* As1 Cd1 P1 Sn1 (space group I2₁2₁2₁): r²SCAN+rVV10 with independent particles and r²SCAN+rVV10's gap, at long wavelengths static birefringence Δn (IPA) 0.071, independent-particle refractive index in the long-wavelength limit 3.57
* Hg2 Mo2 O7 (space group P1̄): r²SCAN with independent particles and HSE06's gap, at long wavelengths static birefringence Δn (IPA) 0.300, independent-particle refractive index in the long-wavelength limit 2.21
* Br4 Cs2 Pd1 (space group P4/mmm): r²SCAN+rVV10 with independent particles and HSE06's gap, at long wavelengths static birefringence Δn (IPA) 0.203, independent-particle refractive index in the long-wavelength limit 1.77
* In2Te5(I) (space group Cc): r²SCAN+rVV10 with independent particles and HSE06's gap, at long wavelengths static birefringence Δn (IPA) 0.656, independent-particle refractive index in the long-wavelength limit 3.49
* Li4 Sb2 Sr1 (space group R3̄m): r²SCAN+rVV10 with independent particles and HSE06's gap, at long wavelengths static birefringence Δn (IPA) 0.081, independent-particle refractive index in the long-wavelength limit 2.85
* Ag1 Cs2 I5 (space group Pmm2): r²SCAN+rVV10 with independent particles and HSE06's gap, at long wavelengths static birefringence Δn (IPA) 1.742, independent-particle refractive index in the long-wavelength limit 2.61
* Ag1 As1 Mo1 O6 (space group Pna2₁): r²SCAN with independent particles and HSE06's gap, at long wavelengths static birefringence Δn (IPA) 0.196, independent-particle refractive index in the long-wavelength limit 2.08
* Li4SrP2 (space group R-3m): r²SCAN+rVV10 with independent particles and HSE06's gap, at long wavelengths static birefringence Δn (IPA) 0.151, independent-particle refractive index in the long-wavelength limit 2.60
* Br2 Mo1 O2 (space group Cc): r²SCAN+rVV10 with independent particles and HSE06's gap, at long wavelengths static birefringence Δn (IPA) 0.607, independent-particle refractive index in the long-wavelength limit 2.49
* Br1 F3 Sn2 (space group P2₁3): r²SCAN with independent particles and HSE06's gap, at long wavelengths static birefringence Δn (IPA) 0.000, independent-particle refractive index in the long-wavelength limit 1.99
* Br3 Ge1 Rb1 (space group R3m): r²SCAN+rVV10 with independent particles and HSE06's gap, at long wavelengths static birefringence Δn (IPA) 0.002, independent-particle refractive index in the long-wavelength limit 2.35
* Br3 F2 Hf1 In1 (space group Cm): r²SCAN+rVV10 with independent particles and G0W0's gap, at long wavelengths static birefringence Δn (IPA) 0.169, independent-particle refractive index in the long-wavelength limit 1.88
* Ba2 Cu1 F1 O2 (space group R3̄m): r²SCAN with independent particles and HSE06's gap, at long wavelengths static birefringence Δn (IPA) 0.077, independent-particle refractive index in the long-wavelength limit 1.82
* Ba8 S16 Si1 Ti3 (space group Pm): r²SCAN with independent particles and HSE06's gap, at long wavelengths static birefringence Δn (IPA) 0.012, independent-particle refractive index in the long-wavelength limit 2.22
* chalcopyrite CdGeP₂ (space group I4̄2d): r²SCAN with independent particles and r²SCAN's gap, at long wavelengths static birefringence Δn (IPA) 0.017, independent-particle refractive index in the long-wavelength limit 3.34; vs expt.: size of the birefringence 0.0135 (at 2100 nm, optically positive, prism), refractive index 3.15 (chalcopyrite, at 10600 nm)
* Ag1 S2 Y1 (space group Pnma): r²SCAN with independent particles and HSE06's gap, at long wavelengths static birefringence Δn (IPA) 0.073, independent-particle refractive index in the long-wavelength limit 2.46